Within PET-OMat-S (machine-learned potential), Ta2RuC (P63/mmc) (at 15 GPa) is found to have a mean atomic volume of 13.2 A^3/atom.
Within PBEsol, orthorhombic CrTe2 (Pnnm, No. 58) (-1% biaxial strain in the (001) plane) (remark: not the ground state) is found to have a mean atomic volume of 22.9 A^3/atom.
Within PBEsol, rhombohedral GaRu2Mn (R-3m, No. 166) (+1.5% biaxial strain in the (10-10) plane) is found to have a mean atomic volume of 13.2 A^3/atom.
trigonal NaCsGeF6 (P312, No. 149) was studied in PBEsol+D3(BJ), where its mean atomic volume equals 18.4 A^3/atom.
Within PBEsol, rhombohedral Hf2WZr2C5 (R-3m, No. 166) is found to have a mean atomic volume of 11.9 A^3/atom.
2H-MoTe2 (P6_3/mmc, No. 194) was studied in rVV10, where its mean atomic volume equals 26.6 A^3/atom. Experiment gives it a volume of 24.96 Å³/atom (diffraction).
Within CHGNet 0.3.0 (machine-learned potential), Ti2HfMoC4 (C2/m) is found to have a mean atomic volume of 10.8 A^3/atom.
Within PBEsol, orthorhombic PbCuHf (Pnma, No. 62) is found to have a mean atomic volume of 18.9 A^3/atom.